Simulation summary

We ran PET-OMat-S+D3(BJ) (machine-learned potential) on calcium titanate (CaTiO₃) in #221 and found that its volume is 11.5 Å³ per atom. When CaTiO3 (Pnma) is measured, the volume is 11.18 Å³/atom (diffraction). When RbTlTe₂ in #194 is calculated with PBEsol, the volume is 36.3 Å³ per atom. We ran LDA on CoNiAl₂ in #123 (at 12 GPa) and found that its volume is 10.6 Å³ per atom. When Cs2PbZnBr6 in Pmm2 (at 3 GPa) is calculated with r2SCAN, the volume is 33.1 Å³ per atom. We ran PBEsol on CdZnH₂F₂ in #65 (at 5 GPa) and found that its volume is 10.8 Å³ per atom. We ran PBE on Hf₃GeO₈ in #10 (at 3 GPa) and found that its volume is 11.8 Å³ per atom. When LaPdFeGe2 in F222 (-1.6% biaxial strain in the (001) plane) is calculated with PBEsol, the volume is 18.0 Å³ per atom. When CdI2-type vanadium ditelluride is calculated with LDA, the volume is 22.7 Å³ per atom. Experiment gives VTe2 (C2/m) a volume of 24.47 Å³/atom (diffraction). We ran PET-OMat-S (machine-learned potential) on HfVO₄ in #65 (-1.5% uniaxial strain along [001]) and found that its volume is 11.5 Å³ per atom. We ran LDA on MoWS2Se2 in P3m1 and found that its volume is 18.2 Å³ per atom. We ran PET-OMat-S (machine-learned potential) on PdNi₃Si₄ in #6 (+1% biaxial strain in the (100) plane) and found that its volume is 13.0 Å³ per atom. When Pb2AsTaO6 in Amm2 is calculated with PBEsol, the volume is 14.6 Å³ per atom.